First-principles data

orthorhombic CsSrBr₃ [Pnma], +2% isotropic strain within the (001) plane / SevenNet-0 (machine-learned potential) / energy relative to the unstrained cell 2.206 meV/atom / mean in-plane stress, positive in tension 0.412 GPa
orthorhombic Au₃Ag₃Sn₂ [Pmm2], P = 5 GPa / PBEsol / calculated band gap 0.00 eV
tetragonal BaPd₂P₂ [P4/mmm], P = 2 GPa / PBE / change in volume -3.042 %
trigonal Sc₂GeSb₂Te₇ [P-3m1] / HSEsol / calculated smallest direct gap 0.760 eV
cubic PbZrO₃ / r2SCAN / volume 14.4 Å³ per atom [experiment: PbZrO3 (Pbam): volume = 14.25 Å³/atom (300 K, diffraction)]
orthorhombic PbBi₂RuO₆ [Pmm2], P = 8 GPa / optB86b-vdW / density of states within about 0.2 eV of the Fermi level 0.319 states/eV per atom
orthorhombic NbMo₄ [Fmmm] / PET-MAD-S 1.6 (machine-learned potential) / lowest optical phonon at the zone centre (negative if imaginary) 82.45 cm⁻¹
monoclinic SnWO₅ [Pm], uniaxial [001] strain of -2.4% / PBEsol / mean electron effective mass 0.55 electron masses
hexagonal Au₂CuSn [P-6m2] / PBEsol / volume 19.5 Å³ per atom
CuAu-ordered InGaSb₂ [P-4m2], [110]–[001] shear strain: +5.4% / PBE (remark: without LO-TO splitting) / highest zone-center phonon frequency 198 cm⁻¹
hexagonal GaS [P-6m2] / r2SCAN+D3(BJ) / volume 21.4 Å³ per atom [experiment: GaS (P63/mmc): volume = 21.57 Å³/atom (diffraction)]
cubic FeO [Fm-3m] / PW91 / volume 10.0 Å³ per atom [experiment: volume = 10.12 Å³/atom (298 K, diffraction)]